DFT (PBE) gives the (111) surface of L12 Fe3Pt (Pm-3m) (8.5 Å film) a net spin moment of 2.18 μB/atom.
PBE+D3(BJ) predicts that GaAlNP (P3m1) has a theoretical bandgap of 0.00 eV.
DFT (PBE) predicts that NaBiS2 (R-3m) has a static k value of 48.3.
PBEsol+D3(BJ) gives neutral Vac_Ga (site 1 of 8) in a sheet of Ga8Se5S3 (32-atom cell, from the pure elements) (remark: doubtful: it includes the strain energy of another functional's geometry) an E_form of 2.59 eV.
PW91 predicts that δ-TiN has a N(E) within ~0.2 eV of EF of 0.409 states/eV per atom and an average Fermi velocity of 7.215 10⁵ m/s.
rev-vdW-DF2 gives Tc substituting for Re in ReNCl4 (I4) (1 in 4) (remark: doubtful) a d_avg (doped site to nearest atom) of 1.644 Å.
rVV10 predicts that neutral N_i in MoN (P63/mmc) (32-atom cell, N-rich) (remark: doubtful: it includes the strain energy of another functional's geometry) has an E_form of 4.87 eV.
DFT (PBEsol) gives neutral Ge_Te (next to 3 Ge and 3 Sn) in Sn2GeSeTe2 (P3m1) (24-atom cell) a mean outward displacement of first-shell atoms from the defect site of -0.237 Å and a maximum host-atom displacement Δr_max of 0.338 Å.
EAM (force field) predicts that a (101)-oriented surface of Ta2Co (I4/mcm) (3.9 Å film) has a surface formation energy of 2.29 J/m^2.
DFT (r2SCAN) gives a (110)-oriented surface of L21 VCo2Sn (4.2 Å film) (remark: doubtful: it includes the strain energy of another functional's geometry) a surface formation energy of 1.62 J/m^2.
PBE+D3 gives AgCuAl2 (P4mm) (remark: doubtful) an average Fermi velocity of 7.880 10⁵ m/s.
r2SCAN+rVV10 gives WMoSe4 (Pmma) a theoretical largest gap near EF of 0.960 eV and a theoretical gap between the highest occupied and lowest unoccupied levels of 0.960 eV. Experiment gives Mo0.5W0.5Se2 (monolayer, P63/mmc) an optical gap of 1.63 eV (monolayer, 12 K, photoluminescence).
DFT (r2SCAN) gives a (001)-oriented film of RhCo (about 8 Å thick ({10-11} on the underlying hexagonal axes), with Ni for the outermost Co) a WF of 4.68 eV.
CHGNet 0.3.0 (machine-learned potential) gives a (100)-oriented surface of SnGeO4 (P-421m) (6.9 Å film) a surface formation energy of 0.75 J/m^2.
DFT (PBE) gives Ir2Al9 (P21/c) a N(E) within ~0.4 eV of EF of 0.228 states/eV per atom.
DFT (PBEsol) gives a (110)-oriented film of SrCd (about 11 Å thick, with La for the outermost Sr) a N(E) within ~0.2 eV of EF of 0.858 states/eV per atom.
rSCAN gives a sheet of ScGe2SbSe5 (P3m1) (1 layer) a reciprocal of the direction-averaged inverse hole effective mass of 0.368 m0.
DFT (r2SCAN) gives Ge_In (next to 1 As and 3 Sb) in In2AlAsSb2 (P3m1) (under +2% of biaxial strain in the (0001) plane (on the ordered crystal's own axes), 1 in 8) (remark: doubtful: it includes the strain energy of another functional's geometry) a substitution energy of 1.12 eV.
MACE-MPA-0 (machine-learned potential) predicts that CdZnNCl (R3m) has a lowest Γ-point phonon frequency excluding acoustic modes (imaginary reported as negative) of 58.53 1/cm.
DFT (PBEsol) gives a sheet of WMoS2Se2 (Cm) (1 layer) a valence band maximum below the vacuum level of 5.51 eV.
LAK predicts that neutral Vac_C (next to 3 Si and 1 Sn) in GeSi2C2Sn (Cm) (36-atom cell) has a N(E) within ~0.4 eV of EF of 0.134 states/eV per atom.
DFT (LDA) predicts that a (010)-oriented surface of baddeleyite-type HfO2 (7.8 Å film) has a valence band maximum below the vacuum level of 3.79 eV.
PBE+D3 gives a (001)-oriented surface of tetragonal GeO2 (5.8 Å film) (remark: doubtful: it includes the strain energy of another functional's geometry) a surface formation energy of 1.24 J/m^2.
PET-MAD-S 1.6 (machine-learned potential) gives a (11-20)-oriented surface of MgCdSe2 (P3m1) (6.5 Å film) a surface formation energy of 0.45 J/m^2.